DFT results

| compound | space group | case | method | remark | result | measured |
|---|---|---|---|---|---|---|
| MoW₃O₁₂ | No. 6 | -0.8% biaxial strain in the (001) plane | HSE | - | lowest optical phonon at the zone centre (negative if imaginary) -47.22 cm⁻¹ | - |
| Ca₂MgTe₃ | No. 63 | - | DFT-LDA | doubtful: it includes the strain energy of another functional's geometry | energy of mixing from MgTe and CaTe in the P63mc structure 28.98 meV/atom | - |
| stannite Cu₂ZnGeSe₄ | No. 121 | - | GGA-PBEsol | - | elastic constant C44 40.20 GPa; Poisson's ratio (Hill average) 0.320; longitudinal speed of sound in a polycrystal 4.374 km/s; transverse speed of sound in a polycrystal 2.251 km/s; elastic Debye temperature 270.0 K | Debye temperature 260 K (polycrystal, from elastic constants, from ultrasonic pulse-echo speeds of sound) |
| SeTe₂ | No. 1 | +1% biaxial strain in the (001) plane, other dimensions held | HSE06+D3 | - | lowest optical phonon at the zone centre (negative if imaginary) 43.59 cm⁻¹ | - |
| VGaO₃ | No. 148 | - | GGA-PBEsol | - | net magnetic moment 0.40 μB/atom | - |
| LaCO | No. 12 | - | HSE | - | lattice constant a 7.055 Å; lattice constant b 3.992 Å; lattice constant c 7.341 Å; density 5.387 g/cm³; mean distance to the nearest neighbour 2.010 Å; β of the conventional cell 95.37 ° | - |
| Zn₃TaVO₈ | No. 36 | - | LDA+U | - | hole mass (harmonic mean over directions) 1.721 m_e | - |
| Mg₃HgS₂SeTe | No. 8 | - | GGA-PBEsol | - | mean electron effective mass 0.15 m_e | - |
| Ti₂Rh | No. 139 | +1% biaxial strain in the (100) plane | HSE | - | lowest optical phonon at the zone centre (negative if imaginary) 170.8 cm⁻¹ | - |
| Pb₂Ge₃C | No. 8 | at 4 GPa | MACE-MPA-0 (machine-learned potential) | - | volume 22.8 Å³/atom | - |
| Ca4Ag | I4/m | - | HSE | - | computed band gap 0.00 eV | - |
| β-SrCN2 | R-3m | at 6 GPa | HSE | - | computed band gap 4.60 eV | - |